Calculated properties

We ran WC on Au₂Cu (P6₃/mmc, no. 194) and found that its D(E) averaged from about 0.2 eV below to about 0.2 eV above E_F is 0.291 states/eV per atom. When Pb4S3Te (R-3m) is calculated with r2SCAN+rVV10 (remark: doubtful: it includes the strain energy of another functional's geometry), the heat of formation is -0.7 eV per atom. Experiment gives SiO2 (P41212) a volume of 14.35 Å³/atom (diffraction). We ran PET-OMat-S (machine-learned potential) on α-cristobalite SiO₂ and found that its cell volume per atom is 15 Å³/atom. We ran GGA-PBEsol on Ge6TeSe5 (Cm) and found that its cell volume per atom is 23 Å³/atom. When a sheet of SnCuO2 is calculated with GGA-PBEsol (remark: doubtful), the D(E) averaged from about 0.2 eV below to about 0.2 eV above E_F is 0.281 states/eV per atom. We ran r²SCAN on Cu₄GaNbO₈ (I4̄m2, no. 119) and found that its calculated electronic band gap is 0.8 eV. When MoWN₂ (P6̄m2, no. 187) (biaxial ε_∥ = +0.8%, (101̄0) plane) is calculated with PET-MAD-S 1.6 (machine-learned potential), the cell volume per atom is 10 Å³/atom. When Ba₄SnZr₅O₁₅ (Cmmm, no. 65) is calculated with HSE06@PBE, the calculated minimum direct band gap is 4.267 eV.